[r2SCAN] LiNbMoO6 (R3): theoretical bandgap = 3.1 eV
[r2SCAN] LuTlLi2O4 (Pmc21): theoretical bandgap = 2.1 eV
[r2SCAN] BeKB3N4 (P1): theoretical bandgap = 2.6 eV
[r2SCAN] Be2Os (I4/mmm): theoretical bandgap = 0.0 eV; vs expt.: Be2Os (P63/mmc): band gap 0 eV (a metal, no gap)
[HSE06] lithium indium telluride (LiInTe2) (P-4m2): theoretical bandgap = 1.7 eV; vs expt.: LiInTe2 (tetragonal, I-42d): band gap 1.5 eV (direct)
[r2SCAN] WO3 (P63/m): theoretical bandgap = 3.6 eV; vs expt.: WO3 (monoclinic, P21/c): band gap 2.61 eV (powder, UV-vis diffuse reflectance)
[r2SCAN] IrRuSc2 (Fm-3m): theoretical bandgap = 0.0 eV
[HSE06] PbMgNa2 (P63/mmc): theoretical bandgap = 0.0 eV; vs expt.: band gap 0 eV (metallic, no gap)
[G0W0 with spin-orbit coupling] Na3Cs3As2 (R-3m): theoretical bandgap = 1.1 eV
[GW (G0W0@r2SCAN)] Zr2NaSe3Br3 (P31m): theoretical bandgap = 3.6 eV
[HSE06] cubic cesium lead fluoride: theoretical bandgap = 3.9 eV
[HSE06] BaPoO3 (Imma): theoretical bandgap = 0.3 eV